Computed values

formula & space group & system & observed & theory & remark & conduction band minimum below the vacuum level [eV] \\
\hline
RbScS2 (rubidium scandium sulfide) & #166 & (11-20) facet, 5.7 Å film & - & TASK & - & 1.74 \\
zircon-type ScAsO4 & #141 & (110) facet, 7.1 Å film & - & DFT-PBEsol & - & 4.64 \\
aragonite CaCO3 & Pnma & (001) surface, 11.9 Å film & - & DFT-HSE06 & - & 0.68 \\
Ca3InN3 (calcium indium nitride) & #176 & (0001) facet, 5.0 Å film & - & DFT-HSE06 & - & 2.55 \\
MgV2O6 (magnesium vanadium oxide) & #15 & (001) facet, 8.1 Å film & - & DFT-HSE06 & - & 4.80 \\
ScSbTe & I4/mmm & (100) surface, 4.1 Å film & - & r2SCAN+D3(BJ) & - & 4.15 \\
2H-WS2 & - & 2D sheet, 2 layers & WS2 (R3m): electron affinity = 3.62 eV (film, 1 layer, inverse photoemission with UPS) & r2SCAN+rVV10 & - & 3.95 \\
H3CdSI3 & #1 & 2D sheet, 1 layer & - & HISS & doubtful & 2.51 \\
Ga2AlBAs4 & R3m & (11-20) surface, 9.6 Å film & - & DFT-r2SCAN & - & 4.29 \\
Sn3S4Se2 & - & neutral selenium vacancy defect (VSe) in a sheet, 27-atom cell & - & DFT-PBEsol & - & 5.09 \\
16H polytype of CdI2 & P63mc & sheet, 3 layers & - & rVV10 & - & 4.28 \\
HgZn2Se3 (mercury zinc selenide) & #9 & (010) facet, 12.3 Å film & - & r2SCAN+rVV10 & - & 4.41 \\
ordered Mg0.25Zn0.75Te & #156 & (11-20) facet, 8.7 Å film & - & DFT-PBEsol & - & 3.30 \\
InAl2P2As & #119 & (100) facet, 8.0 Å film & - & DFT-PBEsol & - & 4.27 \\
ordered Mg0.5Hg0.25Zn0.25S & #121 & (100) facet, 11.3 Å film & - & DFT-HSE06 & - & 3.54 \\
CaCuAs (calcium copper arsenide) & #187 & (11-20) facet, 4.1 Å film & - & DFT (LDA) & - & 3.43 \\
Fr5HF4 & #87 & (100) facet, 9.7 Å film & - & DFT-HSE06 & - & 0.64 \\
Cs2PbCl6 & P-3m1 & (10-10) surface, 12.6 Å film & - & DFT (LDA) & - & 4.94 \\
CaOBr & #12 & 2D sheet, 1 layer & - & DFT-r2SCAN & - & 4.15 \\
Mo2SSe2Te & Cm & sheet, 2 layers & - & DFT (LDA) & doubtful & 4.20 \\
AcCN2F & #11 & (010) facet, 8.2 Å film & - & DFT-r2SCAN & - & 0.88 \\
NaLi2AgI4 (sodium lithium silver iodide) & #121 & (100) facet, 16.5 Å film & - & DFT-HSE06 & - & 3.16 \\
PbSnSSe & Cm & (010) surface, 12.6 Å film & - & DFT-r2SCAN & - & 3.39 \\
ordered Sn0.5Ge0.5Te & #26 & 2D sheet, 2 layers & - & DFT-HSE06 & doubtful: the cells may differ in a second way, such as a distortion that only some of them made, so their differences needn't come from the stated change & 3.17 \\